Simulation summary

Co (Fm-3m, #225), substitutional lead (Pb_Co), 1 in 27 | DFT (PBEsol) | cell parameter a 3.512 Å | mean dopant–neighbour distance over the 12 closest atoms 2.588 Å | ΔV_atom/V_atom 3.613 %
GeS2 (Fdd2, #43) | DFT (r2SCAN) | cell parameter a 11.20 Å | b-axis lattice constant 22.71 Å | lattice parameter c 7.916 Å; vs experiment: a = 11.66, b = 22.34, c = 6.86 Å (diffraction, on the paper's own axes)
Hf2ZrN (Cmmm, #65) | DFT (r2SCAN) | cell parameter a 4.861 Å | b-axis lattice constant 9.077 Å | lattice parameter c 3.202 Å
V4O3F5 (Imm2), Zr substituting for V (next to 3 F and 3 O), 1 in 12 | DFT (r2SCAN) | cell parameter a 6.158 Å | b-axis lattice constant 6.872 Å | lattice parameter c 6.520 Å | mean dopant–neighbour distance over the 6 closest atoms 2.080 Å | ΔV_atom/V_atom 2.750 %
Cd2SSe (I-42d, #122) | hybrid DFT (HSE06) | cell parameter a 6.016 Å | lattice parameter c 12.01 Å | mass density 5.130 g/cm³ | avg. NN distance rNN 2.580 Å | minimum distance between any two atoms 2.555 Å
RhAuIn4 (P4/mmm, #123) | DFT (r2SCAN) | cell parameter a 4.520 Å | lattice parameter c 6.540 Å | mass density 9.435 g/cm³ | avg. NN distance rNN 2.755 Å | minimum distance between any two atoms 2.737 Å
K2Pb2O3 (I2_13, #199) | DFT (r2SCAN) | cell parameter a 8.450 Å; vs experiment: a = 8.419 Å (diffraction)
Bi2Si3S9 (P6_3/m, #176) | hybrid DFT (HSE06) | cell parameter a 8.482 Å | lattice parameter c 12.14 Å | mass density 3.473 g/cm³ | avg. NN distance rNN 2.185 Å | average distance from Bi to its 3 nearest neighbors 2.593 Å
Sn3GeS3Se5 (Pm, #6) | r2SCAN+D3(BJ) | cell parameter a 6.418 Å | b-axis lattice constant 3.712 Å | lattice parameter c 12.24 Å
β1-Cu3Al (Fm-3m, #225), iridium replacing aluminum (Ir_Al), 1 in 8 | DFT (r2SCAN) | cell parameter a 5.786 Å | mean dopant–neighbour distance over the 8 closest atoms 2.535 Å | ΔV_atom/V_atom 0.181 %
ZnGa2SnO6 (P-3m1, #164) | DFT (r2SCAN) | cell parameter a 3.154 Å | lattice parameter c 13.74 Å
WMo10 (C2/m, #12) | DFT (r2SCAN) | cell parameter a 9.957 Å | b-axis lattice constant 3.157 Å | lattice parameter c 11.36 Å | mass density 11.02 g/cm³ | avg. NN distance rNN 2.728 Å | conventional unit cell angle β 105.2 deg